DFT results

compound & symmetry & theory & result & measured \\
\hline
monoclinic VO$_{2}$F (vanadium dioxyfluoride) & Pm & r²SCANh & energy gap at the r²SCANh level 1.95 eV; r²SCANh direct–fundamental gap difference 1.12 eV & - \\
monoclinic RuFeSr$_{2}$O$_{6}$ & P2$_{1}$/c & r²SCAN+U & calculated direct band gap 1.10 eV & - \\
cubic K$_{3}$VS$_{4}$ (potassium tetrathiovanadate) & I$\bar{4}$3m & r2SCAN & volume per atom 28.0 Å3/atom & K3VS4 (Pnma): volume 27.56 Å³/atom (diffraction) \\
hexagonal AlAuV & P6$_{3}$/mmc & r2SCAN & shear modulus 64.9 GPa; Young's modulus 168 GPa & - \\
triclinic CuS$_{2}$Br$_{6}$ & P$\bar{1}$ & r²SCAN+rVV10 & volume per atom 27.2 Å3/atom & - \\
rhombohedral CaTiF$_{6}$ (calcium hexafluorotitanate) & R$\bar{3}$ & r2SCAN & calculated density 2.47 g/cm3; cohesive energy E$_{c}$ 5.42 eV/atom & - \\
RbTiF5 & R-3c & r²SCAN+U & volume per atom 16.6 Å3/atom & - \\
tetragonal ZnBeCu$_{2}$ & P4/mmm & r2SCAN & calculated density 7.62 g/cm3; energy above the lowest-energy combination of other phases 8 meV/atom; cohesive energy E$_{c}$ 3.37 eV/atom; total DOS at the Fermi energy 0.24 per eV per atom & - \\
monoclinic SO$_{3}$ (sulfur trioxide) & Cc & HSE06 & calculated direct band gap 7.46 eV & - \\
triclinic W$_{5}$Cs$_{3}$S$_{10}$F$_{3}$ & P1 & r²SCAN+rVV10 & formation energy per atom -1.43 eV/atom & - \\
Ca2Pt2Cd & Immm & r2SCAN & formation energy per atom -0.89 eV/atom & - \\
trigonal Be$_{2}$YbEuSi$_{2}$ & P$\bar{3}$m1 & r2SCAN & formation energy per atom -0.49 eV/atom & - \\